Simulation summary

r2SCAN gives TiW3B4 in Pmm2 a cell volume per atom of 10.3 Å^3/atom.

PBE0 gives CsReO4 in I41/a a cell volume per atom of 22.3 Å^3/atom.

r2SCAN gives CaTi2O2N2 in R-3m a cell volume per atom of 12.3 Å^3/atom.

r2SCAN+U gives Mn2PdO6 in P-31m a cell volume per atom of 9.5 Å^3/atom.

r2SCAN predicts that AcFeO3 in Imma has a cell volume per atom of 12.6 Å^3/atom.

r2SCAN+rVV10 gives Ir2AlGe2 in P3m1 a cell volume per atom of 15.6 Å^3/atom.

r2SCAN+U predicts that Mg2MnF6 in P-31m has a cell volume per atom of 11.5 Å^3/atom.

r2SCAN+D4 predicts that GaIrSe3 in R3m has a cell volume per atom of 22.2 Å^3/atom.

r2SCAN+rVV10 predicts that Ag3Cd3GaTe6 in R3 has a cell volume per atom of 30.2 Å^3/atom.

r2SCAN+rVV10 gives Bi4NiNb6Te10 in I-43m a cell volume per atom of 23.7 Å^3/atom.

HSE06 predicts that Li2Te in Pnma has a cell volume per atom of 21.1 Å^3/atom. Measurements on Li2Te (Fm-3m) find a volume of 22.93 Å³/atom (diffraction).

r2SCAN predicts that W23Si44Bi8As2 in Pmmm has a cell volume per atom of 15.7 Å^3/atom.

r2SCAN+rVV10 predicts that Cs2Ge2Te5 in P213 has a cell volume per atom of 42.6 Å^3/atom.

r2SCAN predicts that Nb8InSb in P4/m has a cell volume per atom of 18.8 Å^3/atom.

r2SCAN gives RhBO3 in R-3c a cell volume per atom of 9.0 Å^3/atom.

r2SCAN gives Fe2Al2SiTe2 in P21/m a cell volume per atom of 20.5 Å^3/atom.

r2SCAN gives RuOsSi4 in Cmce a cell volume per atom of 14.0 Å^3/atom.

r2SCANh gives FePtO2 in R-3m a cell volume per atom of 11.4 Å^3/atom.

r2SCAN+rVV10 predicts that NbNiTe2 in Pmna has a cell volume per atom of 22.8 Å^3/atom.

r2SCAN gives SrB4O7 in Pmn21 a cell volume per atom of 8.4 Å^3/atom. When SrB4O7 (Pmn21) is measured, the volume is 8.37 Å³/atom (diffraction).

r2SCAN+U predicts that Pb3Mg2GeV2O12 in I41/acd has a cell volume per atom of 13.2 Å^3/atom.

r2SCAN gives Mg2BeC in R3m a cell volume per atom of 12.8 Å^3/atom.

r2SCAN+rVV10 gives NaGe2Br5 in C2 a cell volume per atom of 29.9 Å^3/atom.

r2SCAN+rVV10 predicts that MgTe in P63/mmc has a cell volume per atom of 26.0 Å^3/atom. Experiment gives MgTe (P63mc) a volume of 32.42 Å³/atom (diffraction).